Simulation summary

tetragonal P1 S1 U1 [P4/nmm, tetragonal] / r2SCAN / ΔEf: -1.49 eV atom⁻¹
orthorhombic B2 Mn4 Ta1 Ti1 [Amm2, orthorhombic], +0.8% [100] uniaxial strain / PBEsol / total magnetic moment per atom: 0.13 μB/atom
orthorhombic Ba4 O8 Ru1 Ti1 [Cmmm, orthorhombic], -1% [010] uniaxial strain / PBEsol / atomic volume: 14.9 A^3/atom
monoclinic Ba2 Ga1 In1 O5 [Cm, monoclinic] / CAM-B3LYP / calculated direct band gap: 6.769 eV
trigonal Ba1 Cd1 Cu2 P2 [P-3m1, trigonal] / PBEsol / atomic volume: 18.7 A^3/atom
TaW5Re [Fmm2] / PBEsol / N(E) within ~0.2 eV of EF: 0.604 states/eV per atom / isotropic shear modulus μ (Hill approximation): 137.8 GPa / Hill Young's modulus EH: 360.4 GPa / polycrystalline Poisson's ratio ν (Hill average): 0.308 / vL (polycrystal): 5.065 km s⁻¹ / polycrystalline transverse sound velocity: 2.668 km s⁻¹
C4H5N3O2 [P1], at 4 GPa / HSE06+D3 / atomic volume: 8.1 A^3/atom; vs experimental value: C4H5N3O2 (P1) at ambient pressure: volume = 9.69 Å³/atom (105 K, diffraction)
A15 trimolybdenum silicide [Pm-3n, cubic], +3% biaxial strain parallel to (001) / r2SCAN / atomic volume: 15.3 A^3/atom; vs experimental value: unstrained Mo3Si (Pm-3n): volume = 14.64 Å³/atom (diffraction)
cubic Ir2 Ti1 [Fd-3m, cubic] / PET-MAD-S 1.6 (machine-learned potential) / atomic volume: 15.9 A^3/atom
cubic Cs1 N4 Rb1 V2 [F-43m, cubic], -3.6% biaxial strain parallel to (001) / BLYP / calculated E_gap: 0.45 eV
trigonal Al5 In1 P1 Sb5 [P3m1, trigonal], with the lattice vectors of InGa5PSb5 / PET-OMat-S (machine-learned potential) / bulk modulus B: 49 GPa
C5BCl2MnO5 [Fdd2], at 1 GPa / r2SCAN+rVV10 / conduction-band effective mass: 2.08 m_0